tetragonal K2TcOCl4 [P4/mmm] / HSE / computed smallest direct gap 2.19 eV
tetragonal cobaltous oxide [P42/mnm] / r2SCAN+U+rVV10 / volume per atom 12 Å^3/atom; vs experiment: CoO (Fm-3m): volume = 9.71 Å³/atom (diffraction)
rhombohedral sodium vanadium fluoride (NaVF3) [R-3c] / r2SCAN+U+rVV10 / E_form -3.0 eV per atom
cubic Rb2GeBr6 [Fm-3m] / HSEsol / magnetic moment 0.0 μB/atom
SrNi2Ge2 [I4/mmm] / r²SCAN / volume per atom 18 Å^3/atom
cubic Rb2SiCl6 [Fm-3m] / r2SCAN+rVV10 / E_form -1.9 eV per atom
tetragonal TaPO2N2 [I41md] / r2SCAN+rVV10 / magnetic moment 0.0 μB/atom
orthorhombic platinum monogermanide / r²SCAN / ρ 13.54 g/cc / signed distance to the hull of all other phases (positive above) -32 meV/atom / cohesive energy of the solid 5.25 eV per atom / N(EF) 0.24 per eV per atom